First-principles data

crystal & space group & system & functional & result & measured \\
\hline
CoSn & Pm-3m, #221 & - & MS2 & density of states within about 0.2 eV of the Fermi level 0.293 states/eV per atom; mean Fermi velocity 6.374 10⁵ m/s; spin polarisation near the Fermi level 22.09 %; largest spin moment on one atom 1.031 μB & - \\
γ′-Ni3Al & Pm-3m, #221 & +1.6% [111] uniaxial strain, lateral dimensions fixed & vdW-DF2 & density of states within about 0.2 eV of the Fermi level 0.966 states/eV per atom; mean Fermi velocity 2.294 10⁵ m/s; spin polarisation near the Fermi level -45.53 %; largest spin moment on one atom 0.246 μB; energy relative to the unstrained cell 2.548 meV/atom; uniaxial stress, positive in tension 4.163 GPa & unstrained Ni3Al (cubic Cu3Au type (L1_2), Pm-3m): ordered moment = 0.075 μB (for Ni, magnetisation) \\
Co3Pt2Ni3 & R-3m, #166 & - & AM05 & density of states within about 0.2 eV of the Fermi level 1.693 states/eV per atom; spin polarisation near the Fermi level -78.27 %; largest spin moment on one atom 1.903 μB & - \\
Au2CdGeSe4 & Amm2, #38 & - & PBEsol & density of states within about 0.2 eV of the Fermi level 0.427 states/eV per atom & - \\
Nb2Mo2CN3 & P3m1, #156 & uniaxial [0001] strain of -2.4% & r2SCAN & density of states within about 0.2 eV of the Fermi level 0.403 states/eV per atom; energy relative to the unstrained cell 11.41 meV/atom; uniaxial stress, positive in tension -14.26 GPa & - \\
Ca2Co3Cd & R-3m, #166 & moments aligned in the same direction & LDA (VWN) & density of states within about 0.2 eV of the Fermi level 0.888 states/eV per atom; spin polarisation near the Fermi level -51.30 %; largest spin moment on one atom 1.233 μB & - \\
NbRu5Al4 & P4/mmm, #123 & - & HSE06 & density of states within about 0.2 eV of the Fermi level 0.404 states/eV per atom & - \\
Pt3Ag5 & Cmmm, #65 & - & LDA & density of states within about 0.2 eV of the Fermi level 0.487 states/eV per atom & - \\